Simulation summary

formula; space group; case; functional; result; measured
MoO2Cl2; -; N substituting for O (site 2 of 2) in a sheet, 25% N; HSE06 hybrid DFT; "calculated maximum gap around the Fermi energy 2.210 eV; calculated energy separation between the highest filled and lowest empty states 0.221 eV; net spin magnetic moment per cell 1 μB; highest spin moment of any atom 0.449 μB"; -
α-arsenic telluride; C2/m, monoclinic; gold-for-tellurium substitution (site 3 of 3), 1 of 18 replaced; HSE06 hybrid DFT; "calculated maximum gap around the Fermi energy 0.264 eV; calculated energy separation between the highest filled and lowest empty states 0.000 eV"; undoped As2Te3 (alpha, monoclinic, C2/m): band gap = 0.46 eV
S2Se3TeZn6; No. 115; -; r²SCAN+D4+SOC; "calculated maximum gap around the Fermi energy 1.339 eV; calculated energy separation between the highest filled and lowest empty states 1.339 eV"; -
Cr5KSe8; No. 12; neutral vacant selenium site (Va(Se)) (site 4 of 4), 28-atom supercell; HSE03; "calculated maximum gap around the Fermi energy 0.346 eV; calculated energy separation between the highest filled and lowest empty states 0.346 eV; net spin magnetic moment per cell 32 μB; highest spin moment of any atom 3.611 μB"; -